Calculated properties

We ran DFT (PBEsol) on CrGaF5 [Immm] (+3% biaxial strain in the (010) plane) and found that its theoretical bandgap is 0.0 eV.

When Al2GaN3 [C222] (at 2.5 GPa) is calculated with HSE06@PBE, the theoretical bandgap is 4.6 eV. In experiments on Al2GaN3 (alloy, P63mc), the band gap is 4.87 eV (film, optical transmittance and reflectance).

When CaF2 [Fm-3m] (+2.4% biaxial strain in the (001) plane) is calculated with DFT (PBEsol), the theoretical bandgap is 6.9 eV. In the lab, unstrained CaF2 (Fm-3m) shows a band gap of 12.0 eV.

When a nanosheet of gallium antimonide is calculated with r2SCAN meta-GGA, the theoretical bandgap is 0.0 eV.